Simulation summary

We ran r2SCAN+D3(BJ) on ordered GaSe₀.₂₅S₀.₇₅ (space group P3m1) (-0.8% biaxial strain in the (0001) plane) and found that its energy relative to the unstrained cell is 1.421 meV/atom and its mean in-plane stress, positive in tension is -1.178 GPa.
When YNi₂Si₂ (space group I4/mmm) (+2% uniaxial strain along [001]) is calculated with DFT (PBEsol), the density of states within about 0.2 eV of the Fermi level is 0.668 states/eV per atom, the energy relative to the unstrained cell is 3.030 meV/atom and the uniaxial stress, positive in tension is 2.922 GPa.
We ran PET-OMat-S+D3(BJ) (machine-learned potential) on CsKMnH₆ (space group F-43m) and found that its lowest optical phonon at the zone centre (negative if imaginary) is 76.09 cm⁻¹.
When WSe₃ (space group P4/ncc) (-1.5% biaxial strain in the (001) plane, other dimensions held) is calculated with HSE06@PBE, the computed band gap is 0.74 eV.
We ran r2SCAN+rVV10 on BiOI (space group Pnma) and found that its volume is 25.4 Å³ per atom. As measured, BiOI (P4/nmm) has a volume of 24.16 Å³/atom (diffraction).
We ran DFT (PBE) on ordered In₀.₅Ga₀.₅P₀.₂₅Sb₀.₂₅As₀.₅ (space group C2) (at 6 GPa) and found that its electron effective mass is 0.03 electron masses.
When Ni₂CuIn (space group F-43m) is calculated with r2SCAN meta-GGA, the formation energy is 0.00 eV per atom.
When TiTa₂Co₉ (space group P4/mmm) (at 5 GPa) is calculated with DFT (PBE), the density of states within about 0.4 eV of the Fermi level is 1.050 states/eV per atom.
We ran DFT (PBE) on ordered Mg₀.₅Zn₀.₅In₂O₄ (space group F-43m) (-3% biaxial strain in the (001) plane) and found that its energy relative to the unstrained cell is 15.10 meV/atom and its mean in-plane stress, positive in tension is -6.082 GPa.
When PtNi₃Ge₂Si₂ (space group Pm) is calculated with PET-OMat-S (machine-learned potential) (remark: without LO-TO splitting), the highest zone-center phonon is 392 cm⁻¹.
We ran EAM (force field) on Pt₂Cu₃Al₅ (space group P4/mmm) (-0.75% biaxial strain in the (001) plane) (remark: doubtful: it relaxed to a cell whose proportions differ from the given one's by over 8%) and found that its energy relative to the unstrained cell is 0.536 meV/atom and its mean in-plane stress, positive in tension is -0.744 GPa.
We ran DFT-LDA on ordered Zr₀.₂₅Hf₀.₇₅Si (space group Pm) (remark: doubtful: it includes the strain energy of another functional's geometry) and found that its energy relative to the Cmc21 order with 40% unlike pairs is 0.164 meV/atom.
We ran PET-OMat-S (machine-learned potential) on MnPtSb (space group P-43m) and found that its bulk modulus is 100 GPa.
We ran DFT (PBE) on an isolated sheet of ordered WSe₁.₅S₀.₅ (+1% biaxial strain in its plane) and found that its hole mass (harmonic mean over directions) is 0.427 m_e, its energy relative to the unstrained cell is 2.746 meV/atom and its mean in-plane stress, positive in tension is 1.443 N/m.
We ran PET-OMAD-S (machine-learned potential) on K (space group Im-3m) and found that its volume is 70.5 Å³ per atom. As measured, K (Im-3m) has a volume of 75.62 Å³/atom (diffraction).
When Mg3Sb2 (space group P-3m1) is calculated with LAK, the formation energy is -0.32 eV per atom. When it is measured, the formation enthalpy is -68 kcal/mol, or -0.59 eV/atom.